Compound, Symmetry, Case, Theory, Remark, Result, observed
Be2Ge2BiSb3, C2, -, HSE06, doubtful: it includes the strain energy of another functional's geometry, formation enthalpy 0.04 eV/atom, -
Mo3Al5, Cmmm, -, GAM, without LO-TO splitting, highest-frequency Γ mode without LO–TO splitting 417 cm-1, -
BaLaAl2O6, Fm-3m, -, LDA, -, average DOS within approximately ±0.2 eV of the Fermi level 0.771 states/eV per atom, -
Cu2SiS3, Cmc2_1, -3% biaxial strain in the (001) plane, PBE0-1/3, -, theoretical Eg^dir 3.853 eV; elastic strain energy 16.55 meV per atom; average of the two in-plane principal stresses (tension taken as positive) -5.120 GPa, unstrained Cu2SiS3 (Cc): band gap 2.56 eV (powder)
Ga3NAs2, P3m1, at 1.5 GPa, PBEsol, -, volumetric strain -1.716 %, -
Pb5C4Ge, I-4, -, r²SCAN+rVV10, -, formation enthalpy 1.21 eV/atom, -
γ-CsPbI3, Pnma, +0.5% biaxial strain in the (001) plane, HSE06, -, theoretical Eg^dir 3.299 eV; elastic strain energy 0.116 meV per atom; average of the two in-plane principal stresses (tension taken as positive) 0.081 GPa, -
Ag4Au4Ge, I4/mmm, -, PBEsol, -, atomic volume 16.8 Å3/atom, -